GGA-PBEsol gives IrNi3Ge2Si2 (Pm) (+4.5% (100) biaxial strain) a DOS within ~0.2 eV of EF of 0.385 states/eV per atom, a strain energy of 35.12 meV per atom and a ⟨σ∥⟩ (tension positive) of 8.570 GPa.
RPBE predicts that Ni2GeSi (Pmn21) (-3.6% uniaxial strain along [100]) has a DOS within ~0.2 eV of EF of 0.336 states/eV per atom.
optB88-vdW predicts that TiPt3 (Pm-3m) (in the TiCo3 lattice) (remark: doubtful) has a DOS within ~0.2 eV of EF of 0.422 states/eV per atom.
r²SCAN gives ordered Hf0.5Zr0.5C (R-3m) (under +4.5% shear between [1-100] and [0001]) a DOS within ~0.2 eV of EF of 0.126 states/eV per atom.
r²SCAN predicts that Mn3Ir2Al3 (P-6m2) has a DOS within ~0.2 eV of EF of 0.286 states/eV per atom, a spin polarization near the Fermi level of 60.52 % and a max. atomic spin moment ms of 3.886 Bohr magnetons.
WC predicts that GdN (Fm-3m) (at 4 GPa) has a DOS within ~0.2 eV of EF of 0.069 states/eV per atom, a spin polarization near the Fermi level of 61.52 % and a max. atomic spin moment ms of 6.949 Bohr magnetons. As measured, GdN (Fm-3m) has an ordered moment of 7 μB (film, 79.4 nm, for Gd, SQUID saturation magnetisation).
optB86b-vdW predicts that LuGe2 (Cmmm) (-1% (100) biaxial strain) has a DOS within ~0.2 eV of EF of 0.359 states/eV per atom.
GGA-PBE predicts that RuWCN (P3m1) has a DOS within ~0.2 eV of EF of 0.488 states/eV per atom.
GGA-PBE predicts that PdCo2 (P63/mmc) has a DOS within ~0.2 eV of EF of 1.157 states/eV per atom, a spin polarization near the Fermi level of -78.64 % and a max. atomic spin moment ms of 1.900 Bohr magnetons.
GGA-PBEsol predicts that titanium(II) telluride (TiTe) (Fm-3m) (remark: not the ground state) has a DOS within ~0.2 eV of EF of 1.547 states/eV per atom, a spin polarization near the Fermi level of 26.66 % and a max. atomic spin moment ms of 0.469 Bohr magnetons.
GGA-PBE gives YNbB4 (Pmmm) a DOS within ~0.2 eV of EF of 0.133 states/eV per atom.
LDA gives AuO2F6 (P-1) a DOS within ~0.2 eV of EF of 0.869 states/eV per atom.
GGA-PBEsol predicts that HfWO4 (P4/mmm) has a DOS within ~0.2 eV of EF of 0.697 states/eV per atom.
PW91 gives ordered Hf0.25Zr0.75N (R-3m) (in the HfTi3N4 lattice) a DOS within ~0.2 eV of EF of 0.260 states/eV per atom.
GGA-PBEsol predicts that InBNAs (Pmm2) has a DOS within ~0.2 eV of EF of 0.274 states/eV per atom and an average electron speed at the Fermi level of 6.593 10⁵ m/s.
RPBE+SOC gives Sn4Ge3 (C2/m) (remark: doubtful) a DOS within ~0.2 eV of EF of 0.476 states/eV per atom.